1. (11-20) ordered PbS0.5Se0.5 surface (R-3m, No. 166), 4.2 Å film: r²SCAN ionisation energy 5.0 eV
2. (0001) ilmenite-type cobalt titanate surface, 9.3 Å film: r²SCAN ionisation energy 4.5 eV
3. BAs, O substituting for As in a sheet, 1 in 16: GGA-PBE ionisation energy 4.1 eV
4. HfSSe, isolated sheet: PW91 ionisation energy 5.7 eV
5. (11-20) ordered Ga0.25Al0.75Sb surface (R3m, No. 160), 4.4 Å film: BLYP+D3 ionisation energy 4.6 eV
6. Al4P2AsSb (Cm), (010) surface, 10.1 Å film: LAK ionisation energy 5.5 eV
7. (110) cubic indium phosphide surface (F-43m, No. 216), 8.4 Å film: RPBE+D3(BJ) ionisation energy 5.3 eV [experiment: ionisation energy = 5.85 eV ((110) face, photoemission)]
8. (11-20) SnGe2SeTe2 surface (P3m1, No. 156), 4.2 Å film: GGA-PBEsol ionisation energy 4.8 eV
9. ordered Sn0.75Ge0.25Se2 (P-3m1, No. 164), isolated sheet, 1 layer: DFT-LDA ionisation energy 6.0 eV
10. (001) GeSi2 surface (C2/m, No. 12), 22.5 Å film, hydrogen-capped: DFT-LDA ionisation energy 4.2 eV
11. LiCuCl2 (P3m1), (11-20) surface, 7.8 Å film: PBE+D3 ionisation energy 5.3 eV
12. CdCl2 (R-3m), sheet, 3 layers: PBE+D3 ionisation energy 8.0 eV
13. Cd3Zn3TeS2Se3 (P31m), (10-10) surface, 18.9 Å film: DFT-LDA ionisation energy 5.7 eV
14. (11-20) copper indium oxide surface (R3m, No. 160), 3.5 Å film: GGA-PBEsol ionisation energy 5.3 eV
15. (110) sodium telluride surface (Fm-3m, No. 225), 10.4 Å film: revPBE+D3(BJ) ionisation energy 4.6 eV
16. ZnO (P42/mnm), (100) surface, 11.0 Å film: r2SCAN+D3(BJ) ionisation energy 5.8 eV [experiment: ZnO (P63mc): ionisation energy = 7.82 eV (photoemission threshold)]
17. (11-20) ordered AlP0.5Sb0.5 surface (P3m1, No. 156), 6.1 Å film: GGA-PBEsol ionisation energy 5.1 eV
18. (110) boron antimonide surface (F-43m, No. 216), 9.2 Å film: HSE03 ionisation energy 5.0 eV
19. Ta2O5 (Cmmm), (010) surface, 6.6 Å film: HSE06@PBE ionisation energy 6.9 eV
20. ZnSnO3 (C2/m), (100) surface, 6.3 Å film: GGA-PBE ionisation energy 6.2 eV
21. (010) Cd3SSe2 surface (Imm2, No. 44), 19.1 Å film: GGA-PBE ionisation energy 5.8 eV
22. (100) Ga2NAs surface (Pmn2_1, No. 31), 7.1 Å film: GGA-PBEsol ionisation energy 5.3 eV
23. ordered Hf0.5Zr0.5O2, (010) thin film, about 10 Å thick (on the ordered crystal's own axes), with S for the outermost O: GGA-PBE ionisation energy 7.0 eV
24. (110) AlGaInP3 surface (C222_1, No. 20), 10.6 Å film: r²SCAN ionisation energy 5.2 eV
25. (11-20) Ca2BaS3 surface (P-3m1, No. 164), 6.2 Å film: PBE+D4 ionisation energy 3.9 eV
26. (010) GeSiN2O surface (Cm, No. 8), 4.5 Å film: GGA-PBE ionisation energy 6.3 eV
27. (11-20) GeC5 surface (P3m1, No. 156), 5.5 Å film: SCAN ionisation energy 5.1 eV
28. (110) lithium metasilicate surface (Cmc2_1, No. 36), 9.2 Å film: DFT-LDA ionisation energy 7.1 eV
29. (11-20) Zn2CdSeTe2 surface (P3m1, No. 156), 6.4 Å film: GGA-PBEsol ionisation energy 5.4 eV
30. (11-20) 2H-gallium phosphide surface, 5.7 Å film: PBEsol+D3(BJ) ionisation energy 5.7 eV [experiment: GaP (F-43m): ionisation energy = 6.05 eV]
31. Ga6TeSe2S3, sheet: DFT-LDA (remark: doubtful) ionisation energy 5.9 eV
32. LiGaO2 (P41212), (001) surface, 4.8 Å film: GGA-PBEsol ionisation energy 6.1 eV